{"formula": "AcNaF4", "sg": "No. 143", "xc": "r2SCAN", "shear modulus of elasticity [GPa]": 27, "modulus of elasticity in tension [GPa]": 70}
{"formula": "OsMnAs", "sg": "No. 189", "xc": "r2SCAN", "volumetric mass density [g/cc]": 11.83, "energy above the convex hull of competing phases [meV atom⁻¹]": 207, "atomization energy per atom [eV per atom]": 4.83, "total density of states (TDOS) at E_F [per eV per atom]": 0.29}
{"formula": "CuKAsO4", "sg": "No. 9", "xc": "r2SCAN", "average volume per atom [Å³ per atom]": 14.6}
{"formula": "HfTl2O2F2", "sg": "No. 139", "xc": "HSE06", "average volume per atom [Å³ per atom]": 18.9}
{"formula": "PbCdEu", "sg": "No. 186", "xc": "r2SCAN", "volumetric mass density [g/cc]": 8.99, "energy above the convex hull of competing phases [meV atom⁻¹]": -75, "atomization energy per atom [eV per atom]": 2.59, "total density of states (TDOS) at E_F [per eV per atom]": 0.13}
{"formula": "Au3Ba2P2I", "sg": "No. 166", "xc": "PBE", "ΔH_f [eV per atom]": -0.87}
{"formula": "Na3BO3", "sg": "No. 189", "experimental value": "Na3BO3 (P21/c): volume 12.18 Å³/atom (diffraction)", "xc": "r2SCAN", "average volume per atom [Å³ per atom]": 11.1}
{"formula": "VCdTlO4", "sg": "No. 9", "xc": "r2SCAN", "volumetric mass density [g/cc]": 5.69, "energy above the convex hull of competing phases [meV atom⁻¹]": 32, "atomization energy per atom [eV per atom]": 4.62}
{"formula": "Ca2C3", "sg": "I4/mmm", "xc": "HSE06", "calculated minimum direct energy gap [eV]": 1.53}
{"formula": "Al3DyGe3", "sg": "No. 146", "xc": "r2SCAN", "average volume per atom [Å³ per atom]": 22.8}
{"formula": "MoKCs2F6", "sg": "No. 225", "experimental value": "density 4.32 g/cm³ (elpasolite, powder)", "xc": "r2SCAN", "volumetric mass density [g/cc]": 4.39, "energy above the convex hull of competing phases [meV atom⁻¹]": -61, "atomization energy per atom [eV per atom]": 4.26}
{"formula": "CaO", "sg": "No. 140", "experimental value": "CaO (Fm-3m): density 3.32 g/cm³ (293 K, approximate)", "xc": "r2SCAN", "volumetric mass density [g/cc]": 2.53, "energy above the convex hull of competing phases [meV atom⁻¹]": 165}
{"formula": "CsSbAs2O6", "sg": "P-3m1", "xc": "HSE06", "calculated minimum direct energy gap [eV]": 3.86}
{"formula": "TiCaSrO4", "sg": "No. 129", "xc": "HSE06", "calculated E_g [eV]": 3.46}
{"formula": "ZnFe2Mn5C2", "sg": "No. 71", "xc": "r2SCAN", "magnetization M [Bohr magnetons per atom]": 2.12}
{"formula": "ScAlO6H6", "sg": "No. 7", "xc": "DD-r2SCANH", "calculated E_g [eV]": 9.03}